Simulation summary

[an optimally tuned hybrid with spin-orbit coupling] Na3MgSbTe in R3m, rhombohedral: calculated energy band gap = 2.24 eV
[r2SCAN+rVV10] BaHfSe2S in Pnma: mass per unit volume = 6.38 g/cm³, formation energy ΔEcp relative to the most competing phases = -2 meV/atom, atomization energy per atom = 5.50 eV per atom
[HSE06+D3] antifluorite K2ReBr6 in Fm-3m, cubic: heat of formation = -1.15 eV per atom; vs lab value: formation enthalpy -1036 kJ/mol (solution thermochemistry)
[r2SCAN] GdNiGa in P-62m, hexagonal: heat of formation = -0.58 eV per atom